## hexagonal Rb2AgCuTe2 (space group P-6m2, #187), lattice fixed to that of K2AgCuTe2
PBEsol results
elastic constant C13: 20.71 GPa
elastic constant C33: 38.72 GPa
elastic constant C44: 19.07 GPa
Poisson's ratio (Hill average): 0.268
longitudinal speed of sound in a polycrystal: 3.445 km/s
transverse speed of sound in a polycrystal: 1.940 km/s

## W2RuPt9 (space group P4/mmm)
PET-OMat-S (machine-learned potential) results
elastic constant C44: 105.0 GPa
Poisson's ratio (Hill average): 0.355
longitudinal speed of sound in a polycrystal: 4.243 km/s
transverse speed of sound in a polycrystal: 2.009 km/s
elastic Debye temperature: 269.8 K

## ZrTi2MoN4 (space group R3m), -1% biaxial strain in the (0001) plane
r2SCAN results
energy relative to the unstrained cell: 3.070 meV/atom
mean in-plane stress, positive in tension: -4.438 GPa

## rhombohedral PAt3 (space group R-3, #148), under biaxial strain of +1.5% in the (0001) plane, other dimensions fixed
HSE06+D3(BJ) results
calculated smallest direct gap: 2.191 eV

## monoclinic TiNbSi4 (space group C2/m, #12), +3% (001) biaxial strain
r2SCAN results
lattice constant a: 14.23 Å
lattice constant b: 3.635 Å
lattice constant c: 7.044 Å
density: 4.613 g/cm³
mean distance to the nearest neighbour: 2.509 Å
shortest distance from Ti to its first shell of neighbours: 2.616 Å

## trigonal ZrAl5C4 (space group P3m1, #156)
PET-OMAD-S (machine-learned potential) results
formation energy: 0.11 eV/atom

## orthorhombic strontium hafnium oxide (SrHfO3) (space group Cmcm, #63), uniaxially strained by -2% along [100]
GLLB-SC results
calculated smallest direct gap: 7.580 eV
expt.: SrHfO3 (Pnma): band gap 6.1 eV (film, spectroscopic ellipsometry)

## tetragonal Mg2GeSiN4 (space group I-4, #82)
r2SCAN results
volume: 11.1 Å³/atom